Computed values

Q: What does DFT (r2SCAN) give for SrCu2Sb2 [C2/m]?
A: The calculated bandgap is 0.00 eV.
Experiment gives SrCu2Sb2 (P4/nmm) a band gap of 0 eV (a metal, no gap).